Calculated properties

WRe3 (#123) / PW91 (remark: doubtful) / mean Fermi velocity: 6.428 10⁵ m/s
Ni3Fe (Fm-3m) / DFT (PBE) / mean Fermi velocity: 2.473 10⁵ m/s / largest spin moment on one atom: 2.879 μB / energy relative to the R-3m structure: 33.38 meV/atom; vs lab value: Ni3Fe (Pm-3m): ordered moment 2.97 μB (for Fe, neutron diffraction)
MnSb (manganese antimonide) (#194) / DFT (PBE) (remark: doubtful) / mean Fermi velocity: 4.353 10⁵ m/s
Heusler FeCo2Si / r2SCAN meta-GGA / mean Fermi velocity: 8.498 10⁵ m/s / largest spin moment on one atom: 3.092 μB; vs lab value: ordered moment 2.6 μB (L2_1 full Heusler, for Fe, 300 K, XMCD at L2)
ScVMnCo (#99) / DFT-LDA / mean Fermi velocity: 2.349 10⁵ m/s
InGaSb2 (#8) / AM05 (remark: doubtful) / mean Fermi velocity: 9.175 10⁵ m/s
HfN (hafnium mononitride) (#194), -3% equibiaxial strain in (0001) / DFT (PBEsol) (remark: doubtful) / mean Fermi velocity: 5.252 10⁵ m/s
NiCoSi (#216) / DFT (PBEsol) / mean Fermi velocity: 2.611 10⁵ m/s / Drude plasma energy (mean over directions): 4.318 eV / resistivity times mean free path, ρλ (mean over directions): 9.525 10⁻¹⁶ Ω m²
CuPt (#123) / DFT-LDA / mean Fermi velocity: 4.016 10⁵ m/s
Mo3Pd (#221), with the lattice vectors of Mo3Ni / SCAN (remark: doubtful) / mean Fermi velocity: 6.454 10⁵ m/s
NbTaCo2 (#123) / revPBE / mean Fermi velocity: 3.432 10⁵ m/s / largest spin moment on one atom: 1.456 μB
TaNbN2 (P4/mmm) / DFT-LDA / mean Fermi velocity: 8.675 10⁵ m/s